Computed values

Crystal; Space group; System; Method; Result; experiment
Ba2O6PbSn; P4/mmm, #123; uniaxial [110] strain of -0.5%; DFT-r2SCAN; "unit-cell edge length a 5.951 angstrom; unit-cell parameter c 4.220 angstrom; ρ 7.740 g/cm^3; ⟨d_NN⟩ 2.253 angstrom; shortest Sn–neighbor distance in the first coordination shell 2.046 angstrom; longest center-to-vertex distance in the Sn coordination polyhedron 2.110 angstrom"; -
CuTi; P-6m2, #187; at 3 GPa; DFT-r2SCAN; "unit-cell edge length a 2.666 angstrom; unit-cell parameter c 4.502 angstrom; ρ 6.679 g/cm^3; ⟨d_NN⟩ 2.666 angstrom; shortest Ti–neighbor distance in the first coordination shell 2.666 angstrom; longest center-to-vertex distance in the Ti coordination polyhedron 2.727 angstrom"; CuTi (amorphous) at ambient pressure: density 6.25 g/cm³
Se4SnTa; -; free-standing 2D crystal, uniaxially strained by +3% along a shortest lattice vector; DFT-PBEsol; "unit-cell edge length a 3.722 angstrom; lattice parameter b 6.674 angstrom; ⟨d_NN⟩ 2.609 angstrom; out-of-plane distance between the outermost atoms 3.092 angstrom; shortest Ta–neighbor distance in the first coordination shell 2.559 angstrom; longest center-to-vertex distance in the Ta coordination polyhedron 2.615 angstrom"; -
CNTi2; R-3m, #166; uniaxial [1-100] strain of +3%; DFT-PBE; "unit-cell edge length a 3.097 angstrom; unit-cell parameter c 14.81 angstrom; ρ 5.019 g/cm^3; ⟨d_NN⟩ 2.146 angstrom; shortest N–neighbor distance in the first coordination shell 2.149 angstrom; longest center-to-vertex distance in the N coordination polyhedron 2.199 angstrom"; -
CTiW; P3m1, #156; at 10 GPa; DFT-PBEsol; "unit-cell edge length a 2.948 angstrom; unit-cell parameter c 4.733 angstrom; ρ 11.36 g/cm^3; ⟨d_NN⟩ 2.084 angstrom; shortest W–neighbor distance in the first coordination shell 2.103 angstrom; longest center-to-vertex distance in the W coordination polyhedron 2.103 angstrom"; -
PtS7SeSn3; R3m, #160; uniaxial [0001] strain of +1%; DFT-PBEsol; "unit-cell edge length a 7.371 angstrom; unit-cell parameter c 17.71 angstrom; ρ 5.110 g/cm^3; ⟨d_NN⟩ 2.476 angstrom; shortest Pt–neighbor distance in the first coordination shell 2.387 angstrom; longest center-to-vertex distance in the Pt coordination polyhedron 2.391 angstrom"; -
NaPb3; P4/mmm, #123; ε_biax = -2.25% in the (110) plane; DFT-r2SCAN; "unit-cell edge length a 4.854 angstrom; unit-cell parameter c 4.894 angstrom; ρ 9.295 g/cm^3; ⟨d_NN⟩ 3.340 angstrom; shortest Na–neighbor distance in the first coordination shell 3.340 angstrom; longest center-to-vertex distance in the Na coordination polyhedron 3.523 angstrom"; -
Ni3RuSi4; Pm, #6; ε_biax = -0.5% in the (001) plane; DFT-PBE; "unit-cell edge length a 5.420 angstrom; lattice parameter b 3.053 angstrom; unit-cell parameter c 6.058 angstrom; ρ 6.451 g/cm^3; ⟨d_NN⟩ 2.321 angstrom; shortest Si–neighbor distance in the first coordination shell 2.295 angstrom"; -
AlGa2InO6; R3, #146; -; DFT-r2SCAN; "unit-cell edge length a 5.070 angstrom; unit-cell parameter c 13.64 angstrom; ρ 6.186 g/cm^3; ⟨d_NN⟩ 1.935 angstrom; shortest Al–neighbor distance in the first coordination shell 1.911 angstrom; longest center-to-vertex distance in the Al coordination polyhedron 1.945 angstrom"; -
GaIn2P3; I-4m2, #119; ε_biax = -1% in the (110) plane; DFT-PBEsol; "unit-cell edge length a 4.047 angstrom; unit-cell parameter c 17.09 angstrom; ρ 4.657 g/cm^3; ⟨d_NN⟩ 2.452 angstrom; shortest Ga–neighbor distance in the first coordination shell 2.388 angstrom; longest center-to-vertex distance in the Ga coordination polyhedron 2.388 angstrom"; -
beta-cesium chloride; -; -; DFT-r2SCAN; "unit-cell edge length a 7.003 angstrom; ρ 3.256 g/cm^3; ⟨d_NN⟩ 3.501 angstrom; shortest Cl–neighbor distance in the first coordination shell 3.501 angstrom; longest center-to-vertex distance in the Cl coordination polyhedron 3.501 angstrom"; a = 6.94 Å (β, NaCl type), density 3.23 g/cm³ (halite type, high-temperature phase)
CGe3; P-4m2, #115; -; DFT-PBEsol; "unit-cell edge length a 3.621 angstrom; unit-cell parameter c 10.29 angstrom; ρ 5.659 g/cm^3; ⟨d_NN⟩ 2.191 angstrom; shortest Ge–neighbor distance in the first coordination shell 2.077 angstrom; longest center-to-vertex distance in the Ge coordination polyhedron 2.377 angstrom"; -
Ba2TiSnO6; Pmm2; -; DFT-PBE; "unit-cell edge length a 4.101 angstrom; lattice parameter b 8.153 angstrom; unit-cell parameter c 4.179 angstrom; ρ 6.383 g/cm^3; ⟨d_NN⟩ 2.153 angstrom"; -
Al5Ta3; Pmmm, #47; -; DFT-r2SCAN; "unit-cell edge length a 3.856 angstrom; lattice parameter b 4.050 angstrom; unit-cell parameter c 8.247 angstrom; ρ 8.738 g/cm^3; ⟨d_NN⟩ 2.758 angstrom"; -
Cd7ZnS8; P3m1; +1.6% biaxial strain in the (11-20) plane; DFT-PBEsol; "unit-cell edge length a 4.102 angstrom; unit-cell parameter c 27.11 angstrom; ρ 4.741 g/cm^3; ⟨d_NN⟩ 2.490 angstrom; shortest S–neighbor distance in the first coordination shell 2.338 angstrom; longest center-to-vertex distance in the S coordination polyhedron 2.541 angstrom"; -
NbMoS4; P-6m2; -0.75% uniaxial strain along [11-20]; PBE+D3(BJ); "unit-cell edge length a 3.223 angstrom; unit-cell parameter c 11.95 angstrom; ρ 4.920 g/cm^3; ⟨d_NN⟩ 2.428 angstrom; shortest Nb–neighbor distance in the first coordination shell 2.445 angstrom; longest center-to-vertex distance in the Nb coordination polyhedron 2.450 angstrom"; -
KLaO6Sn2; P4/mmm, #123; ε_biax = +2.4% in the (001) plane; DFT-r2SCAN; "unit-cell edge length a 4.152 angstrom; unit-cell parameter c 8.058 angstrom; ρ 6.113 g/cm^3; ⟨d_NN⟩ 2.205 angstrom; shortest Sn–neighbor distance in the first coordination shell 1.994 angstrom; longest center-to-vertex distance in the Sn coordination polyhedron 2.094 angstrom"; -
RuRhCo2; P3m1; +1.5% biaxial strain in the (0001) plane; DFT-PBEsol; "unit-cell edge length a 2.657 angstrom; unit-cell parameter c 8.086 angstrom; ρ 10.81 g/cm^3; ⟨d_NN⟩ 2.482 angstrom; shortest Co–neighbor distance in the first coordination shell 2.422 angstrom; longest center-to-vertex distance in the Co coordination polyhedron 2.657 angstrom"; -
NbReB; Fmmm; +1.5% uniaxial strain along [001]; DFT-PBE; "unit-cell edge length a 4.820 angstrom; lattice parameter b 7.748 angstrom; unit-cell parameter c 8.128 angstrom; ρ 12.69 g/cm^3; ⟨d_NN⟩ 2.392 angstrom; shortest Nb–neighbor distance in the first coordination shell 2.441 angstrom"; -
GeN4Si2; Pm, #6; at 5 GPa; DFT-PBE; "unit-cell edge length a 7.741 angstrom; lattice parameter b 2.967 angstrom; unit-cell parameter c 7.759 angstrom; ρ 3.968 g/cm^3; ⟨d_NN⟩ 1.752 angstrom; shortest Si–neighbor distance in the first coordination shell 1.717 angstrom"; -
C2SiTa2Zr; P-3m1, #164; -; DFT-PBEsol; "unit-cell edge length a 3.174 angstrom; unit-cell parameter c 9.269 angstrom; ρ 10.38 g/cm^3; ⟨d_NN⟩ 2.282 angstrom"; -
BaNiSe2; R-3m, #166; -; DFT-PBEsol; "unit-cell edge length a 4.088 angstrom; unit-cell parameter c 19.48 angstrom; ρ 6.255 g/cm^3; ⟨d_NN⟩ 2.757 angstrom; shortest Ni–neighbor distance in the first coordination shell 2.622 angstrom; longest center-to-vertex distance in the Ni coordination polyhedron 2.622 angstrom"; -
Fe2Ge3Si; Fmm2, #42; -; DFT-PBEsol; "unit-cell edge length a 4.844 angstrom; lattice parameter b 8.128 angstrom; unit-cell parameter c 8.164 angstrom; ρ 7.391 g/cm^3; ⟨d_NN⟩ 2.462 angstrom; shortest Ge–neighbor distance in the first coordination shell 2.478 angstrom"; -
B4Nb3; Immm, #71; ε_biax = -1% in the (001) plane; DFT-PBE; "unit-cell edge length a 3.117 angstrom; lattice parameter b 3.274 angstrom; unit-cell parameter c 14.20 angstrom; ρ 7.383 g/cm^3; ⟨d_NN⟩ 2.070 angstrom; shortest Nb–neighbor distance in the first coordination shell 2.370 angstrom"; "B4Nb3 (Immm): a = 3.137, b = 3.305, c = 14.82 Å (diffraction, on the paper's own axes); unstrained B4Nb3 (Immm): density 7.3 g/cm³"